Calculated properties

Calculations on Ru2RhAl in P2/m, monoclinic with PBEsol yield a Voigt-Reuss-Hill Poisson ratio ν_VRH of 0.321, a vL (polycrystal) of 6.322 km/s, a S-wave velocity of the polycrystalline material of 3.248 km/s and a Debye temperature ΘD from the average sound velocity of 454.9 K.
Calculations on ScZr3C in Pm-3m, cubic with PBEsol yield a Voigt-Reuss-Hill Poisson ratio ν_VRH of 0.278, a vL (polycrystal) of 6.095 km/s, a S-wave velocity of the polycrystalline material of 3.379 km/s and a Debye temperature ΘD from the average sound velocity of 417.9 K.
With PBEsol, we obtain for Sr2AgAl in Amm2, orthorhombic a Voigt-Reuss-Hill Poisson ratio ν_VRH of 0.361, a vL (polycrystal) of 3.169 km/s, a S-wave velocity of the polycrystalline material of 1.478 km/s and a Debye temperature ΘD from the average sound velocity of 156.9 K.
Calculations on Pt7Pd in Fm-3m, cubic with PBEsol yield a Voigt-Reuss-Hill Poisson ratio ν_VRH of 0.385, a vL (polycrystal) of 4.266 km/s, a S-wave velocity of the polycrystalline material of 1.847 km/s and a Debye temperature ΘD from the average sound velocity of 252.1 K.
With PBEsol, we obtain for ZrAuPdAl in F-43m, cubic a Voigt-Reuss-Hill Poisson ratio ν_VRH of 0.465, a vL (polycrystal) of 4.117 km/s, a S-wave velocity of the polycrystalline material of 1.052 km/s and a Debye temperature ΘD from the average sound velocity of 139.2 K.
With r2SCAN, we obtain for Ba2GaSbO6 in Fm-3m, cubic a Voigt-Reuss-Hill Poisson ratio ν_VRH of 0.258, a vL (polycrystal) of 6.315 km/s, a S-wave velocity of the polycrystalline material of 3.606 km/s and a Debye temperature ΘD from the average sound velocity of 506.0 K.
With PBEsol, we obtain for Ca6HfS8 in Fm-3m, cubic a Voigt-Reuss-Hill Poisson ratio ν_VRH of 0.227, a vL (polycrystal) of 5.682 km/s, a S-wave velocity of the polycrystalline material of 3.378 km/s and a Debye temperature ΘD from the average sound velocity of 390.1 K.
With PBEsol, we obtain for ZrAuAl in F-43m, cubic a Voigt-Reuss-Hill Poisson ratio ν_VRH of 0.305, a vL (polycrystal) of 4.892 km/s, a S-wave velocity of the polycrystalline material of 2.592 km/s and a Debye temperature ΘD from the average sound velocity of 316.0 K.
Calculations on rock-salt SnTe with PET-OMAD-S (machine-learned potential) yield a Voigt-Reuss-Hill Poisson ratio ν_VRH of 0.286, a vL (polycrystal) of 3.312 km/s, a S-wave velocity of the polycrystalline material of 1.812 km/s and a Debye temperature ΘD from the average sound velocity of 191.5 K. In experiments on SnTe (Fm-3m), the Poisson's ratio is 0.267 (isotropic average of measured elastic constants), the longitudinal speed of sound is 3.23 km/s (298 K), the transverse speed of sound is 1838 m/s, or 1.838 km/s and the Debye temperature is 175 K (cubic NaCl, calorimetric, 3-D Debye fit to heat capacity, 50 K to room temperature).
With PBEsol, we obtain for Pt7Au in Fm-3m, cubic a Voigt-Reuss-Hill Poisson ratio ν_VRH of 0.389, a vL (polycrystal) of 4.112 km/s, a S-wave velocity of the polycrystalline material of 1.752 km/s and a Debye temperature ΘD from the average sound velocity of 237.7 K.
With PET-OMAD-S (machine-learned potential), we obtain for RhMg in R-3m, rhombohedral a Voigt-Reuss-Hill Poisson ratio ν_VRH of 0.280, a vL (polycrystal) of 5.330 km/s, a S-wave velocity of the polycrystalline material of 2.945 km/s and a Debye temperature ΘD from the average sound velocity of 399.5 K.
With PBEsol, we obtain for Au3Rh in Pm-3m, cubic a Voigt-Reuss-Hill Poisson ratio ν_VRH of 0.422, a vL (polycrystal) of 3.666 km/s, a S-wave velocity of the polycrystalline material of 1.345 km/s and a Debye temperature ΘD from the average sound velocity of 180.1 K.
Calculations on Ba2GaNbO6 in Fm-3m, cubic with PBEsol yield a Voigt-Reuss-Hill Poisson ratio ν_VRH of 0.272, a vL (polycrystal) of 6.467 km/s, a S-wave velocity of the polycrystalline material of 3.622 km/s and a Debye temperature ΘD from the average sound velocity of 511.3 K.